Comparing methods with experiment: volume

La5Pb3I (P63/mcm): calculated: r2SCAN+rVV10 33.11 Å³/atom; r²SCAN 33.73 Å³/atom; GGA-PBE 33.76 Å³/atom | measured: 31.68 Å³/atom (293 K, diffraction)
Ni3(PO4)2 (P21/c): calculated: r2SCAN+U 11.89 Å³/atom; r²SCAN 11.77 Å³/atom | measured: 10.65 Å³/atom (diffraction)
V2O3(SO4)2 (P21/c): calculated: r²SCAN 13.65 Å³/atom | measured: 13.47 Å³/atom (diffraction)
lacunar spinel GaV4S8 (R3m): calculated: GGA-PBE 17.54 Å³/atom | measured: 17.23 Å³/atom (diffraction)
Zn4B6O12Se (I-43m): calculated: r²SCAN 9.82 Å³/atom; HSE06 9.85 Å³/atom; r2SCAN+rVV10 9.76 Å³/atom | measured: 9.85 Å³/atom (20 K, diffraction); 9.85 Å³/atom (40 K, diffraction); 9.85 Å³/atom (diffraction); 9.85 Å³/atom (100 K, diffraction)
CdC2O4·3H2O (P-1): calculated: r2SCAN+rVV10 9.34 Å³/atom | measured: 9.67 Å³/atom (100 K, diffraction)
AgAlS2 (P3m1): calculated: HSE06 18.35 Å³/atom; GGA-PBEsol 17.87 Å³/atom; r²SCAN 18.35 Å³/atom | measured: 18.14 Å³/atom (diffraction)
EuCu4As2 (R-3m): calculated: r²SCAN 16.2 Å³/atom; r2SCAN+rVV10 15.93 Å³/atom | measured: 16.71 Å³/atom (diffraction)
K7SrGd2B15O30 (R32): calculated: r²SCAN 14.09 Å³/atom | measured: 13.99 Å³/atom (296 K, diffraction)
Mn2P (P-62m): calculated: GGA-PBE 11.56 Å³/atom; PET-OMat-S (machine-learned potential) 11.57 Å³/atom; GGA-PBEsol 11.12 Å³/atom | measured: 12.26 Å³/atom (diffraction)
KHC4O4F2 (Pbcm): calculated: r2SCAN+rVV10 11.66 Å³/atom | measured: 12.01 Å³/atom (120 K, diffraction)
C16H15N3O6 (P1): calculated: r2SCAN+rVV10 8.6 Å³/atom | measured: 9.05 Å³/atom (193 K, diffraction)